First-principles data

Hg6CaCl8 (R-3, rhombohedral) was studied in r2SCAN+rVV10, where its density equals 5.18 g/cm^3, its E_hull (compound itself excluded from the hull) equals 138 meV atom⁻¹ and its energy of cohesion equals 2.16 eV/atom. Within r2SCAN, Ra2CuScO4 (P4/mmm) is found to have an effective mass of electrons of 1.94 mₑ. CaICl3 (Cm, monoclinic) was studied in r2SCAN+rVV10, where its formation enthalpy equals -1.70 eV/atom. Within HSE06, Lu2O2Te (I4/mmm, tetragonal) is found to have a calculated energy gap of 1.24 eV. ScCdAgI6 (P312, trigonal) was studied in HSE06, where its calculated energy gap equals 2.56 eV. Within r2SCAN+U, FeNiBi2O6 (R3, rhombohedral) is found to have a largest local moment of 3.91 Bohr magnetons, a magnetic polarization J of 0.00 T and an E(lowest non-FM order) − E(FM) of -125 meV per magnetic atom. BaHPO3 (R3m, rhombohedral) was studied in r2SCAN+rVV10, where its density equals 4.20 g/cm^3, its E_hull (compound itself excluded from the hull) equals 68 meV atom⁻¹ and its energy of cohesion equals 5.23 eV/atom. Within r2SCAN, ZrCuTlSe3 (Cmcm, orthorhombic) is found to have an effective mass of electrons of 0.70 mₑ. BaI2 (Fm-3m, cubic) was studied in r2SCAN+rVV10, where its V/N equals 46.7 Å^3/atom. Experiment gives BaI2 (Pnma) a volume of 42.18 Å³/atom (diffraction). SnYSbO6 (P321, trigonal) was studied in HSE06, where its calculated energy gap equals 4.58 eV. Sn2Pt2K (P4/nmm, tetragonal) was studied in r2SCAN+rVV10, where its spectral width of the hyperbolic region equals 0.00 eV, its metric chroma (C*) equals 7, its lightness in CIE L*a*b* colour space equals 84, its a* (redness/greenness) equals -3, its b* equals 6 and its minimum plasma energy over polarizations equals 2.84 eV. Rb3TaO8 (I-42m, tetragonal) was studied in r2SCAN, of the electrons alone, at long wavelengths, where its n equals 1.617 and its birefringence Δn equals 0.012. Within G0W0 from r2SCAN, TiCa2SiO6 (Fm-3m, cubic) is found to have a calculated G0W0 band gap to which the spectrum is shifted of 4.71 eV and a quasi-particle gap from single-shot GW of 4.71 eV. AlMg2 (P-62m, hexagonal) was studied in r2SCAN, where its V/N equals 20.3 Å^3/atom. Within r2SCAN, FrHg2 (Imma) is found to have a spectral width of the hyperbolic region of 0.00 eV, a metric chroma (C*) of 20, a lightness in CIE L*a*b* colour space of 49, an a* (redness/greenness) of 5, a b* of -19 and a minimum plasma energy over polarizations of 2.65 eV. Pb2CaSrTe4 (P4/mmm, tetragonal) was studied in r2SCAN, fully quasi-harmonic, where its orientationally averaged coefficient of linear thermal expansion α_L at 300 K from fully quasiharmonic r²SCAN calculations equals 26.3 ppm/K.